First-principles data

Pb4Ge3Sn [Cm] / MACE-MPA-0 (machine-learned potential) (remark: doubtful: it relaxed to a cell whose proportions differ from the given one's by over 8%; without LO-TO splitting) / highest zone-center phonon frequency: 195 cm-1
CdK2SiTe4 [I-42m] / r2SCAN (remark: without LO-TO splitting) / highest zone-center phonon frequency: 342 cm-1
Sc2SSe2 [Immm] / r2SCAN (remark: without LO-TO splitting) / highest zone-center phonon frequency: 296 cm-1
Ga2InAl2As5 [Cm], (010) biaxial strain, ε = -1.2% / r2SCAN (remark: without LO-TO splitting) / highest zone-center phonon frequency: 369 cm-1
Ir2CoScB2 [Cccm], (010) in-plane biaxial strain of +2%, no out-of-plane cell relaxation / PET-OMat-S (machine-learned potential) (remark: without LO-TO splitting) / highest zone-center phonon frequency: 753 cm-1
RbSiH2 [C2], (100) in-plane biaxial strain of +2%, no out-of-plane cell relaxation / r2SCAN (remark: without LO-TO splitting) / highest zone-center phonon frequency: 1930 cm-1
CdHgC4N4S4 [I-4] / PBEsol (remark: without LO-TO splitting) / highest zone-center phonon frequency: 2163 cm-1; vs measured: highest zone-centre phonon 2120 cm⁻¹ (FTIR absorption)
KHF [C2/m] / r2SCAN (remark: without LO-TO splitting) / highest zone-center phonon frequency: 4262 cm-1
InTe [C2/m], with the lattice vectors of InSe / rVV10 (remark: without LO-TO splitting) / highest zone-center phonon frequency: 220 cm-1
ZnCuYCa [F-43m] / r2SCAN (remark: without LO-TO splitting) / highest zone-center phonon frequency: 205 cm-1
CdHg2ZnS4 [I-42m] / r2SCAN (remark: without LO-TO splitting) / highest zone-center phonon frequency: 296 cm-1
W2RuNi [Pmm2], +2% uniaxial strain along [001], other dimensions held / PBEsol (remark: without LO-TO splitting) / highest zone-center phonon frequency: 233 cm-1